DFT results

DFT (PBE) run on VNbN₂ in P3m1, no. 156, under 6 GPa finished: calculated band gap = 0.0 eV
SevenNet-l3i5 (machine-learned potential) run on Ru2NiSi6 in Immm finished: energy of formation = -0.4 eV/atom
PW91 run on Cs₂RbTaO₈ in I4̄2m, no. 121, +3% biaxial strain parallel to (001) finished: mean electron mass = 1.22 m_e
DFT (PBEsol) run on ZnAl₄ in Ccce, no. 68 finished: lowest optical phonon at the zone centre (negative if imaginary) = -36.64 cm⁻¹
DFT-LDA run on γ-GaSe in R3m, no. 160, -1% biaxial strain parallel to (0001) finished: calculated band gap = 1.0 eV; vs experimental value: unstrained GaSe (R3m): band gap = 2.0 eV
CHGNet 0.3.0+D3(BJ) (machine-learned potential) run on Ce₂ZrO₆ in P3̄m1, no. 164, +1.6% (0001) biaxial strain, out-of-plane dimension fixed finished: energy relative to the unstrained cell = 8.767 meV/atom, mean in-plane stress, positive in tension = 6.702 GPa
MACE-MPA-0 (machine-learned potential) run on ScGa₂AlO₆ in R3, no. 146, -1.5% biaxial strain parallel to (0001) finished: volume = 10 Å³/atom
PET-OMat-S (machine-learned potential) run on PbGe₂Si₇ in R3m, no. 160 finished: bulk modulus = 69 GPa
SCAN run on TiWTa₂ in C2/c, no. 15 finished: calculated band gap = 0.0 eV
DFT (PBE) run on SrAl₂PbO₆ in P4/mmm, no. 123 finished: volume = 11 Å³/atom
HSE06@PBE run on wurtzite GaP in P63mc, -1.5% biaxial strain in the (0001) plane, other dimensions held finished: calculated band gap = 2.1 eV; vs experimental value: GaP (P63mc): band gap = 2.19 eV (nanostructure, film, 10 K, photoluminescence excitation)
DFT (PBEsol) run on Ru₃Ga₄ in C2/m, no. 12, +0.5% biaxial strain parallel to (100) finished: density of states within about 0.2 eV of the Fermi level = 0.750 states/eV per atom, energy relative to the unstrained cell = 0.373 meV/atom, mean in-plane stress, positive in tension = 0.621 GPa
PBEsol+D3 run on MgZn₃O₄ in Pm, no. 6 finished: mean electron mass = 0.20 m_e
GW (G₀W₀@PBE) run on anatase TiO₂ in I4₁/amd, no. 141 finished: calculated band gap = 3.6 eV; vs experimental value: band gap = 3.25 eV (anatase)
SevenNet-l3i5+D3(BJ) (machine-learned potential) run on In₅Ga₃Te₃Se₅ in Cm, no. 8, uniaxial strain ε = -1% along [010] finished: energy relative to the unstrained cell = 0.368 meV/atom, uniaxial stress, positive in tension = -0.395 GPa
GFN1-xTB (tight binding) run on TiN, +1% biaxial strain parallel to (110) finished: energy relative to the unstrained cell = 2.594 meV/atom, mean in-plane stress, positive in tension = 3.815 GPa